First-principles data

When ordered Cs0.5Na0.5H [P4/nmm, No. 129] is calculated with hybrid DFT (HSE06), the computed min. direct gap is 4.06 eV.

We ran r2SCAN+rVV10 on TaO2(ClO2) [P21] and found that its mean atomic volume is 12.7 Å³/atom.

We ran optB86b-vdW on AuSiP [P63mc, No. 186] and found that its mass density is 6.98 g/cm3 and its signed distance to the hull of all other phases (positive above) is -77 meV per atom.

We ran DFT-PBEsol on ordered La3In0.5Ga0.5 [P4/mmm, No. 123] and found that its mass density is 7.17 g/cm3 and its electronic DOS g(EF) is 1.39 per eV per atom.

We ran r2SCAN+rVV10 on yellow-phase PbRbI3 and found that its mean atomic volume is 42.3 Å³/atom.

We ran DFT (r2SCAN) on Be4SrBaN4 [I422, No. 97] and found that its mean atomic volume is 12.7 Å³/atom.

We ran HSE06+D3 on ZnSb2Po2I4 [P3m1, No. 156] and found that its magnetic moment is 0.00 μB per atom.

In the lab, HgBaSe2 (Pmc21) shows a band gap of 1.56 eV (optical diffuse reflectance spectroscopy). When HgBaSe2 [Cmc21, No. 36] is calculated with G0W0 with spin-orbit coupling, the computed Eg is 1.78 eV.

When Rh3Mo4B4 [Fmmm, No. 69] is calculated with DFT-PBE, the mean atomic volume is 12.1 Å³/atom.

When AsI6P [P3, No. 143] is calculated with r2SCAN+rVV10, the magnetic moment is 0.00 μB per atom.

When SnHfS3 [R-3, No. 148] is calculated with r2SCAN+rVV10, the electron DOS mass is 2.28 mₑ, the lightest principal electron mass is 0.45 mₑ, the m*e along the heaviest axis is 0.74 mₑ, the interband spacing to the next-higher band at the electron band edge is 0.54 eV, the hole DOS mass is 0.50 mₑ and the effective hole mass mh* along the direction of smallest mass is 0.48 mₑ.

When Li3SbTe8 [I4/mmm, No. 139] is calculated with r2SCAN+rVV10, the mean atomic volume is 28.2 Å³/atom.

As measured, GaP (F-43m) has a formation enthalpy of -24.9 kcal/mol, or -0.54 eV/atom (sphalerite, 298 K, from cell with black phosphorus, emf). When GaP is calculated with r2SCAN+D4, the ΔHf is -0.52 eV atom⁻¹.

When As2Te2IBr [P3m1] is calculated with DFT (r2SCAN), the high-frequency dielectric constant ε∞ is 14.32.

When InPmTe2 [R-3m, No. 166] is calculated with DFT (r2SCAN), the mass density is 6.04 g/cm3 and the signed distance to the hull of all other phases (positive above) is 20 meV per atom.

When CdAs2 [I4122, No. 98] is calculated with r2SCAN+D4, the mean atomic volume is 25.0 Å³/atom.